Calculations on CdLi2SiTe4 in I-42m, #121 with LDA (remark: doubtful) yield a hole mass (harmonic mean over directions) of 0.349 m_e. With PBEsol, we obtain for the (110) surface of Fe2CoGe in F-43m (6.0 Å film) a density of states within about 0.2 eV of the Fermi level of 0.929 states/eV per atom, a spin polarisation near the Fermi level of -34.61 % and a largest spin moment on one atom of 2.734 μB. With PBEsol, we obtain for SnCdNaKS4 in I-4, #82 a hole mass (harmonic mean over directions) of 0.836 m_e, a shear modulus (Hill average) of 9.94 GPa, a Young's modulus (Hill average) of 26.49 GPa, an elastic constant C11 of 64.53 GPa and an elastic constant C12 of 27.04 GPa. Calculations on a neutral Y vacancy in Y3NiAl3Ge2 in P31m (27-atom cell) with r2SCAN yield a density of states within about 0.4 eV of the Fermi level of 0.388 states/eV per atom. Calculations on a (001) slab of Ni4SrP2 in P42/mnm, #136 (8.7 Å film) with vdW-DF3-opt2 (remark: doubtful: it includes the strain energy of another functional's geometry) yield a surface energy of 1.6 J/m². Calculations on Ti2HfTe5Se in Cc, #9 with HSE06+D3(BJ) (remark: doubtful: it includes the strain energy of another functional's geometry) yield an energy of formation of -0.9 eV per atom. With PBEsol+U, we obtain for the (10-10) surface of Sn2NiF6 in P-3 (15.2 Å film) a largest spin moment on one atom of 1.800 μB. With HSE06, we obtain for a (100)-oriented film of YTe2 (about 11 Å thick) a calculated band gap of 0.0 eV. With optB86b-vdW, we obtain for Cl_B in Ru6Hf2B in Fm-3m, #225 (1 in 4) a density of states within about 0.4 eV of the Fermi level of 0.986 states/eV per atom. Calculations on Rh3CoAl4 in P4/mmm with r2SCAN yield a lattice constant a of 2.953 Å, a lattice constant c of 11.71 Å, a density of 7.732 g/cm³, a mean distance to the nearest neighbour of 2.533 Å and a mean distance from Co to its 8 nearest neighbours of 2.483 Å. Calculations on a (001) slab of GaIr2Ti8 in C2/m, #12 (11.9 Å film) with HSE06 yield a calculated band gap of 0.0 eV. With HSE06, we obtain for CoCuS2 in R-3m, #166 a calculated smallest direct gap of 2.535 eV and a hole mass (harmonic mean over directions) of 0.584 m_e. With r2SCAN, we obtain for Ag3ZnAl6 in P-3m1 a density of states within about 0.4 eV of the Fermi level of 0.303 states/eV per atom. Calculations on a sheet of Hf2Zr2TiSe10 in Cm (1 layer) with rVV10 yield an electron affinity of 5.4 eV. Calculations on Y_Sn⁰ in SnYLa2 in P4/mmm, #123 (32-atom cell, from the pure elements) with optB88-vdW (remark: doubtful: it includes the strain energy of another functional's geometry) yield a defect formation energy of 2.4 eV. With r2SCAN, we obtain for Sr substituting for U in USi3 in Pm-3m (1 in 8) a lattice constant a of 4.036 Å, a mean distance from the doped site to its 12 nearest neighbours of 2.894 Å and a change in volume per atom of 2.174 %. Calculations on ZnY6Se5 in C2/m, #12 with PBEsol yield an energy of formation of -1.6 eV per atom. Calculations on Te_i⁰ in ZnCdSeTe in I212121, #24 (32-atom cell, from the pure elements) with SG4 yield a defect formation energy of 1.8 eV. Calculations on a (001) slab of IrTiGe in Pnma, #62 (7.3 Å film) with r2SCAN yield a calculated band gap of 0.0 eV. When bulk IrTiGe (Pnma) is measured, the band gap is 0 eV (a metal, no gap). With PBEsol+D3(BJ), we obtain for v_P⁰ (site 2 of 4) in Al4GaP4Sb in Cm, #8 (30-atom cell, from the pure elements) (remark: doubtful: it includes the strain energy of another functional's geometry) a defect formation energy of 3.6 eV. With OFR2, we obtain for a neutral Mg-on-Al antisite in MgInAl in I4mm (27-atom cell, from the pure elements) (remark: doubtful: it includes the strain energy of another functional's geometry) a defect formation energy of -0.3 eV. Calculations on I_Se (next to 4 Hg) in ZnHg2Se3 in P3m1, #156 (1 in 12) with PBEsol yield a calculated gap between filled and empty levels of 0.000 eV. With LDA, we obtain for a (100) slab of BiSc5 in Cmmm, #65 (4.5 Å film) a calculated band gap of 0.0 eV. Calculations on C_S⁰ in Hf8C3N3S2 in P-3m1, #164 (48-atom cell, from the pure elements) with r2SCAN (remark: doubtful) yield a defect formation energy of 1.9 eV. Calculations on a neutral Cs vacancy in Cs2NaTlF6 in Fm-3m (40-atom cell) with r2SCAN yield a net spin moment of the cell of 1 μB and a largest spin moment on one atom of 0.042 μB. Calculations on a (001) slab of HgRbBr3 in C2/m, #12 (10.2 Å film) with HSE06 yield a calculated band gap of 3.7 eV. With HSE06+D3(BJ), we obtain for a two-dimensional crystal of Sn4ZrS10 in C2/m, #12 (1 layer) a calculated band gap of 1.8 eV. Calculations on a (001) slab of NiCo4 in Immm, #71 (12.2 Å film) with r2SCAN yield a work function of 4.3 eV. With PBEsol, we obtain for Hg substituting for Cd (site 1 of 3) in Cd3ZnTe4 in Pm (1 in 12) a substitution energy of 0.5 eV. Calculations on Pd_Si in orthorhombic SiSe2 (1 in 16) with HSE06+D3(BJ) (remark: doubtful) yield a calculated widest gap near the Fermi level of 1.293 eV. Experimentally, undoped SiSe2 (phase not stated) has a band gap of 2.4 eV. Calculations on v_Li⁰ in LuLiRb2Cl6 in Fm-3m, #225 (40-atom cell) with PBEsol+D3 (remark: doubtful: the moment doesn't fit the electron count, so bands are partly filled on this k-mesh) yield a calculated widest gap near the Fermi level of 5.139 eV and a calculated gap between filled and empty levels of 0.000 eV. With PET-OMat-S (machine-learned potential), we obtain for RuLaGe in P4/nmm, #129 a volume of 22 Å³ per atom.